PBEsol gives Ir2NiSe4 (C2/m) a volume per atom of 17.7 Å³/atom. PET-OMat-S (machine-learned potential) predicts that Al7P2As3Sb2 (Cm) has a volume per atom of 24.4 Å³/atom. PBEsol predicts that GaPdSc (P-62m) has a volume per atom of 16.8 Å³/atom. PET-OMat-S (machine-learned potential) predicts that MgPb5Se3Te3 (P3m1) (-3% biaxial strain in the (11-20) plane) has a volume per atom of 30.2 Å³/atom. PBEsol gives WSr3S6 (C2/m) a volume per atom of 24.8 Å³/atom. In experiments on C4H8N3O4P (P1) at ambient pressure, the volume is 9.61 Å³/atom (293 K, diffraction). r²SCAN+D3(BJ) gives C4H8N3O4P (P1) (at 3 GPa) a volume per atom of 8.2 Å³/atom. PET-OMat-S (machine-learned potential) predicts that MoZrSi (Pnma) (+1% biaxial strain in the (100) plane) has a volume per atom of 17.2 Å³/atom. In experiments on unstrained AlAs (F-43m), the volume is 22.67 Å³/atom (diffraction). PBEsol predicts that NiAs-type aluminum arsenide (+1% biaxial strain in the (0001) plane) has a volume per atom of 18.3 Å³/atom. PET-OMat-S (machine-learned potential) predicts that Al4Nb2Lu (I4/mmm) has a volume per atom of 18.4 Å³/atom. PBEsol gives Ni3Co5 (Cmmm) (+2.25% uniaxial strain along [100]) a volume per atom of 10.4 Å³/atom. PET-MAD-S 1.6+D3(BJ) (machine-learned potential) gives CsCN (Pmmn) a volume per atom of 30.3 Å³/atom. rev-vdW-DF2 predicts that Al2Cd2O4Se (P-3m1) has a volume per atom of 13.7 Å³/atom. When Cu2USi2 (I4/mmm) is measured, the volume is 15.75 Å³/atom (diffraction). r2SCAN predicts that Cu2USi2 (I4/mmm) has a volume per atom of 15.9 Å³/atom. PET-OMAD-S (machine-learned potential) predicts that Al7Ti3 (C2/m) (-3.6% biaxial strain in the (001) plane) has a volume per atom of 14.7 Å³/atom. HSE06 predicts that Rh2SiAs (Pmc21) has a volume per atom of 14.4 Å³/atom. AM05 gives cubic BiAlO3 a volume per atom of 10.6 Å³/atom. In the lab, RuTa (Pm-3m) at ambient pressure shows a volume of 16.19 Å³/atom (diffraction). LAK gives B2 RuTa (Pm-3m) (at 3 GPa) a volume per atom of 16.2 Å³/atom. r2SCAN predicts that Mo7Hf (P4/mmm) has a volume per atom of 16.2 Å³/atom. GFN1-xTB (tight binding) gives In5CN4 (I4/m) (+0.75% biaxial strain in the (110) plane) a volume per atom of 14.6 Å³/atom. PET-MAD-S 1.6+D3(BJ) (machine-learned potential) predicts that Al2GaSc3N6 (Cm) (+1.6% uniaxial strain along [001]) has a volume per atom of 12.1 Å³/atom. r²SCAN+D3(BJ) predicts that PbCdAs2 (Ama2) has a volume per atom of 29.6 Å³/atom. PET-OMat-S (machine-learned potential) gives RhCuCo4Ti2 (P4/mmm) (at 7.5 GPa) a volume per atom of 11.7 Å³/atom. PBEsol gives Zr3NbMg2C2 (P-6m2) a volume per atom of 17.8 Å³/atom. Experiment gives C8H8N4O2 (P21/c) a volume of 8.95 Å³/atom (100 K, diffraction). HSE06+D3 predicts that C8H8N4O2 (P21/c) has a volume per atom of 8.9 Å³/atom. vdW-DF3-opt2 predicts that Cu2Mg2Ba3Sb4 (P-3m1) has a volume per atom of 30.0 Å³/atom. r2SCAN gives ZnAu5 (P-62m) (-1.5% uniaxial strain along [0001]) a volume per atom of 17.0 Å³/atom. Experimentally, unstrained Mn3B4 (Immm) has a volume of 8.24 Å³/atom (diffraction). PBEsol gives Mn3B4 (Immm) (-2.4% biaxial strain in the (100) plane) a volume per atom of 7.6 Å³/atom. In experiments on LaSn3 (Pm-3m), the volume is 27.17 Å³/atom (diffraction). PBEsol gives L12 LaSn3 (Pm-3m) a volume per atom of 26.5 Å³/atom. MACE-MPA-0 (machine-learned potential) gives LaCoAs2 (P4/nmm) a volume per atom of 20.3 Å³/atom. PBEsol predicts that GdCsSeS (P2/m) has a volume per atom of 30.3 Å³/atom. When CdLi2GeS4 (Pmn21) is measured, the volume is 21.10 Å³/atom (296 K, diffraction). HSE06 gives CdLi2GeS4 (I-42m) a volume per atom of 21.2 Å³/atom. PBEsol gives In3GaAl3P7 (R3m) (-1% biaxial strain in the (0001) plane) a volume per atom of 22.1 Å³/atom.